DFT results

compound, space group, system, theory, remark, m_e* [mₑ], lab value
scandium orthoaluminate (ScAlO3), No. 146, -, PBE, doubtful, 2.30, -
beta-bismuth(I) iodide, No. 12, "+4.5% biaxial strain parallel to (001), zero out-of-plane strain", PBE+D3(BJ), -, 0.18, "BiI (C2/m): electron mass 0.15 m_e (2.6e+18 carriers per cm³, in the basal plane, Shubnikov-de Haas cyclotron mass)"